Calculated properties

Compound & Space group & Case & Functional & Remark & Result & measured \\
\hline
K2Nb3SbO11 & C2/c & - & r²SCAN & - & density ρ 5.17 g/cc; cohesive energy per atom 5.79 eV/atom & - \\
NiTi2N3 & C2/m & double counting: fixed, bands: pbesol, kelvin: 600 & PBEsol+DMFT at 600 K with a fixed double counting & - & spectral weight on magnetic ions normalised to the total at the poorer edge of the DMFT energy gap, assigned 0 if there is no gap or a broad band sets it 65 % & - \\
Fe6SiB & P21/m & - & r²SCAN & - & compression modulus 179 GPa & - \\
KNa2ScAl2V8Si14O46 & P1 & - & r2SCAN+U+rVV10 & - & formation energy -2.89 eV/atom & - \\
La2Mg2Te5 & P42/nmc & - & r²SCAN & - & formation energy -1.49 eV/atom & - \\
Y2PtAs2 & P63mc & - & r²SCAN & - & volume 22.2 A^3/atom & - \\
MnC6O2N10H8 & Aea2 & - & r2SCAN+rVV10 & - & volume 9.4 A^3/atom & volume = 9.71 Å³/atom (113 K, diffraction) \\
Be2InSi2N5 & R-3m & - & r²SCAN & - & density ρ 4.56 g/cc; E_hull (compound itself excluded from the hull) 416 meV atom⁻¹; cohesive energy per atom 5.05 eV/atom & - \\
Ni2Ga2O5 & Cmcm & - & r2SCAN+U & - & magnetic moment 0.00 μB/atom & - \\
NdCoIn2 & Pmma & - & r²SCAN & 4f moments left out; the magnetic order is undecided & maximum local magnetic moment 1.98 Bohr magnetons; spontaneous magnetization 0.24 T; magnitude of the spin polarisation of the Fermi-level density of states 9 %; energy by which FM order is favored over the best competing order 0.0 meV per magnetic atom & - \\
GaV3O6 & Ia-3 & - & r2SCAN+U & - & density ρ 5.13 g/cc; E_hull (compound itself excluded from the hull) 15 meV atom⁻¹ & - \\
Co4Ni2Cu11 & R-3m & - & r²SCAN & - & density ρ 9.19 g/cc; E_hull (compound itself excluded from the hull) 49 meV atom⁻¹; cohesive energy per atom 4.14 eV/atom; total DOS at the Fermi energy 0.50 per eV per atom & - \\
Ti5B8N & R-3m & - & r²SCAN & - & compression modulus 264 GPa & - \\
CsAl2I7 & Pnma & - & HSE06 & - & calculated band-gap energy 3.83 eV & - \\
FeSn2Ge & Cmcm & - & r²SCAN & - & magnetic moment 0.00 μB/atom & - \\
Ga2TiS5 & Cm & - & r2SCAN+rVV10 & - & formation energy -1.03 eV/atom & - \\